* trigonal LaLi3As2 [P-3m1, no. 164]: GW (G₀W₀@HSE06) computed energy band gap 1.0 eV
* hexagonal Cu3Ta [P6_3/mmc, no. 194]: PBEsol computed energy band gap 0.0 eV
* orthorhombic Ni14CoMn [Amm2, no. 38]: r2SCAN magnetic moment 1.0 μB/atom
* orthorhombic PtMg2Ca [Cmcm, no. 63]: HSE12s DOS near EF (about ±0.2 eV) 0.434 states/eV per atom
* alpha-Li3N: AM05 computed energy band gap 1.0 eV; vs measured: band gap = 2.2 eV (300 K)
* rhombohedral CsCl3 [R-3m, no. 166]: PBEsol volume 47 Å³ per atom
* tetragonal MoCrN2 [P4/mmm, no. 123], external pressure of 9 GPa: PBEsol DOS near EF (about ±0.2 eV) 0.716 states/eV per atom, ⟨vF⟩ 3.927 10⁵ m/s, spin polarization near EF 7.82 %, maximum atom-resolved spin moment 2.170 μ_B
* orthorhombic PbRh2As [Pmc2_1, no. 26], using the Rh2GeAs cell parameters: HSE12 computed energy band gap 0.0 eV
* tetragonal Ga2AsBi [I-42d, no. 122]: r2SCAN volume 27 Å³ per atom
* NiAl [R-3m]: r2SCAN cell parameter a 2.696 Å, c 11.62 Å, D_calc 5.836 g/cc, mean distance to the closest neighbouring atom 2.484 Å, minimum distance from Ni to any other atom 2.484 Å; vs measured: NiAl (Pm-3m): density = 5.86 g/cm³
* cubic PbW3 [Pm-3n, no. 223]: r2SCAN cell parameter a 5.176 Å, D_calc 18.18 g/cc, mean distance to the closest neighbouring atom 2.664 Å, distance from lead to the closest atom in its first coordination shell 2.893 Å, longest center-to-vertex distance in the Pb coordination polyhedron 2.893 Å
* trigonal Sn2InAuCu [P3m1, no. 156]: PET-OMat-S (machine-learned potential) volume 24 Å³ per atom
* HfSn3S6Se2 [P3m1]: HSE06 strong-absorption onset (α = 10 μm⁻¹) 2.845 eV, R at 589 nm 25.70 %, refractive index at 589 nm 3.056, extinction coefficient κ (λ = 589 nm) 0.034, refractive index at 193 nm 2.806, extinction coefficient κ (λ = 193 nm) 2.102
* α-Cu2BaSe2, (001) in-plane biaxial strain of +2.4%, no out-of-plane cell relaxation: evGW0@r²SCAN computed energy band gap 1.2 eV; vs measured: Cu2BaSe2 (Pnma): optical gap = 1.8 eV (roughly, at room temperature, by optical transmission and diffuse reflectance, on a polycrystal)
* cubic AlCuRuZr [F-43m, no. 216]: MACE-MPA-0 (machine-learned potential) volume 16 Å³ per atom
* trigonal Sn3TaS8 [P-3m1, no. 164], (0001) in-plane biaxial strain of -1.5%, no out-of-plane cell relaxation: rev-vdW-DF2 DOS near EF (about ±0.4 eV) 0.179 states/eV per atom, strain energy per atom 5.535 meV/atom, average in-plane stress (tensile positive) -2.675 GPa